DFT results

* Na3TeF in Pm-3m: HSE06 a 4.691 Å, volumetric mass density 3.468 g cm⁻³, average nearest-neighbor distance 2.540 Å, distance from sodium to the closest atom in its first coordination shell 2.345 Å, first-shell Na bond distance (max.) 2.345 Å; vs experimental value: a = 4.703 Å (powder, X-ray diffraction)
* Mg3Y4Ag in P4/mmm, -0.5% biaxial strain in the (110) plane: r2SCAN a 3.751 Å, cell parameter along the c axis 15.01 Å, volumetric mass density 4.217 g cm⁻³, average nearest-neighbor distance 3.218 Å, distance from silver to the closest atom in its first coordination shell 3.158 Å, first-shell Ag bond distance (max.) 3.176 Å
* Sn8Ge7Si in P3m1: r2SCAN a 4.313 Å, cell parameter along the c axis 28.49 Å, volumetric mass density 5.378 g cm⁻³, average nearest-neighbor distance 2.603 Å, distance from silicon to the closest atom in its first coordination shell 2.600 Å, first-shell Si bond distance (max.) 2.629 Å
* InGaSe2 in P4/mmm: r2SCAN a 4.028 Å, cell parameter along the c axis 5.670 Å, volumetric mass density 6.183 g cm⁻³, average nearest-neighbor distance 2.835 Å
* InSnBi in Pnma, +0.5% biaxial strain in the (010) plane: r2SCAN a 9.717 Å, b-axis lattice constant 3.265 Å, cell parameter along the c axis 11.21 Å, volumetric mass density 8.267 g cm⁻³, average nearest-neighbor distance 3.189 Å, distance from bismuth to the closest atom in its first coordination shell 3.151 Å
* Ag8Ni in I4/mmm: r2SCAN a 8.612 Å, cell parameter along the c axis 4.000 Å, volumetric mass density 10.32 g cm⁻³, average nearest-neighbor distance 2.807 Å, distance from silver to the closest atom in its first coordination shell 2.787 Å, first-shell Ag bond distance (max.) 2.956 Å
* Si2CN4 in Aea2, -0.5% uniaxial strain along [010]: HSE06 a 5.505 Å, b-axis lattice constant 13.83 Å, cell parameter along the c axis 4.864 Å, volumetric mass density 2.228 g cm⁻³, average nearest-neighbor distance 1.486 Å, distance from nitrogen to the closest atom in its first coordination shell 1.197 Å; vs experimental value: Si2CN4 (Aea2): a = 5.44, b = 13.58, c = 4.81 Å (powder, diffraction, on the paper's own axes)
* UAsSe in P4/nmm: PBEsol a 3.920 Å, cell parameter along the c axis 8.164 Å, volumetric mass density 10.38 g cm⁻³, average nearest-neighbor distance 2.830 Å; vs experimental value: a = 3.981, c = 8.371 Å (PbFCl type, X-ray diffraction), density = 9.831 g/cm³ (PbFCl type, X-ray diffraction)